Computed values

We ran PET-MAD-S 1.6 (machine-learned potential) on Ag2Ga2STe3 [C2] (at 1.5 gigapascals) and found that its cell volume per atom is 27.2 Å3/atom.
We ran GGA-PBEsol on MgZn3Se4 [P-43m] and found that its formation enthalpy is -0.79 eV atom⁻¹.
We ran GGA-PBEsol on MgBeSn2P4 [I-4] and found that its stiffness matrix element C13 is 52.79 GPa, its stiffness matrix element C33 is 108.8 GPa, its stiffness matrix element C44 is 46.06 GPa, its Poisson's ratio ν_H in the Hill approximation is 0.281, its longitudinal sound velocity v_l (polycrystalline) is 5.583 km/s and its polycrystalline shear wave velocity is 3.083 km/s.
We ran HSE on BaCaZn2Ge2 [P-3m1] and found that its near-Fermi-level density of states (DOS, window half-width ≈ 0.2 eV) is 0.128 states/eV per atom.
When CsMgCuSe2 [Cmme] is calculated with rev-vdW-DF2 (remark: doubtful), the directionally averaged hole effective mass (harmonic mean) is 1.061 m_e.
We ran PET-OMat-S+D3(BJ) (machine-learned potential) on orthorhombic antimony selenide [Pnma] and found that its cell volume per atom is 26.4 Å3/atom. As measured, Sb2Se3 (Pnma) has a volume of 27.09 Å³/atom (diffraction).
When InGa2AlP4 [Cm] is calculated with DD-r2SCANH, the theoretical smallest valence-to-conduction band gap at the same k-point is 2.597 eV.
We ran AM05 on YAsTe [P4/nmm] and found that its cell volume per atom is 24.1 Å3/atom.
When Ba2Mg2Bi2O [P63/mmc] is calculated with r²SCAN, the formation enthalpy is -1.50 eV atom⁻¹.
When In3GaSe4I4 [P1] is calculated with HSE06+D3(BJ), the cell volume per atom is 31.9 Å3/atom.
When Y3TeS2 [P-3m1] is calculated with PET-OMat-S (machine-learned potential), the cell volume per atom is 23.7 Å3/atom.
We ran GFN1-xTB (tight binding) on cobalt monosilicide (CoSi) [Pnma] (biaxially strained by -2.4% in the (001) plane) (remark: doubtful: it relaxed to a cell whose proportions differ from the given one's by over 8%; without LO-TO splitting) and found that its highest phonon wavenumber at q = 0 (without LO–TO splitting) is 436 cm^-1. Measurements on unstrained CoSi (P213) find a highest zone-centre phonon of 420 cm⁻¹ (single crystal, infrared reflectivity).
When Ge3P4 [Fd-3m] is calculated with rev-vdW-DF2, the cell volume per atom is 19.9 Å3/atom.
We ran HSE on Ni10SnSb [C2/m] and found that its near-Fermi-level density of states (DOS, window half-width ≈ 0.4 eV) is 0.719 states/eV per atom and its energy relative to the composition-weighted average of Ni5Sb and Ni5Sn in their Cmmm forms is 79.76 meV/atom.
We ran CHGNet 0.3.0 (machine-learned potential) on MnRu2Sn [R-3m] and found that its cell volume per atom is 15.2 Å3/atom.
When LiTaO2 [P63/mmc] is calculated with MACE-MPA-0 (machine-learned potential), the K_0 is 172 GPa.
We ran PET-OMAD-S (machine-learned potential) on ScTi [Pmma] and found that its cell volume per atom is 19.8 Å3/atom.
When V3CoIr2 [C2/m] is calculated with HSE (remark: doubtful: the cell and its end members may not have kept one structure), the energy relative to the composition-weighted average of VIr and VCo in their P4/mmm forms is -13.88 meV/atom.
We ran AM05 on HfZrMn4 [F-43m] and found that its cell volume per atom is 13.6 Å3/atom.
We ran PET-OMat-S (machine-learned potential) on RbTlInNbTe4 [I222] and found that its K_0 is 13 GPa.
When GaAl5SbAs5 [P3m1] (biaxially strained by -4.5% in the (0001) plane) is calculated with HSE (remark: without LO-TO splitting), the highest phonon wavenumber at q = 0 (without LO–TO splitting) is 417 cm^-1.
When BiMoN3 [Cmcm] is calculated with r²SCAN, the m_e* is 0.36 m_e.
When In4Ga3AlSb8 [P-4m2] is calculated with evGW@r2SCAN, the theoretical smallest valence-to-conduction band gap at the same k-point is 0.693 eV.
When In4B2As3Sb3 [P3m1] is calculated with GGA-PBEsol, the formation enthalpy is 0.36 eV atom⁻¹.